r2SCAN meta-GGA gives CaCuAs (P6₃/mmc, No. 194) a net magnetic moment of 0.0 μB/atom.

r2SCANh gives LiBeB₃N₄ (Cm, No. 8) a net magnetic moment of 0.0 μB/atom.

Experimentally, AgBiSe2 (P-3m1) has a band gap of 0.6 eV (at an unstated temperature). r2SCAN+rVV10 predicts that AgBiSe₂ (P6₃mc, No. 186) has a calculated band gap of 0.7 eV.

r2SCAN meta-GGA predicts that YbO (Fm-3m) has a net magnetic moment of 0.0 μB/atom.

DD-r2SCANH gives Li₃PS₄ (Pnma, No. 62) a calculated band gap of 4.5 eV.

HSE06 hybrid DFT predicts that Cs₂PbSn (Cc, No. 9) has a calculated least direct gap of 1.46 eV.

r2SCAN meta-GGA predicts that Tc2AlSi (P4mm) has a calculated band gap of 0.0 eV.

r2SCAN+D4 gives Ti₂OTe₂ (I4/mmm, No. 139) a volume of 23 Å³/atom.

HSE06 hybrid DFT predicts that CsBi₂GaO₅ (C2/m, No. 12) has a calculated band gap of 3.4 eV.

GGA-PBE predicts that Sr2Ge (P42/mnm) has a net magnetic moment of 0.0 μB/atom.

r2SCAN meta-GGA predicts that GdCl (R-3m) has a largest atomic moment of 7.26 μB, a magnetisation of 1.57 T, a size of the spin polarisation at Fermi level of 39 % and a lead of parallel spins over the best other order of 0.0 meV per magnetic atom.

r2SCAN+U gives Ba₂CeMoO₆ (P4/mnc, No. 128) a volume of 15 Å³/atom.

r2SCAN+U predicts that WMoI₂Br₄ (C2/m, No. 12) has a net magnetic moment of 0.0 μB/atom.

r2SCAN meta-GGA gives Sc₂Al (P6̄2m, No. 189) a formation energy of -0.3 eV/atom.

GGA-PBE gives BiWSe₃ (P2₁, No. 4) a density of 7.50 g/cm³, an energy above competing phases of 106 meV/atom, a cohesive energy of 4.12 eV/atom and a states at Fermi level of 0.14 per eV per atom.

r2SCAN+U predicts that CoGa₂F₉ (C2/m, No. 12) has a largest atomic moment of 3.19 μB, a magnetisation of 0.00 T and a lead of parallel spins over the best other order of -8 meV per magnetic atom.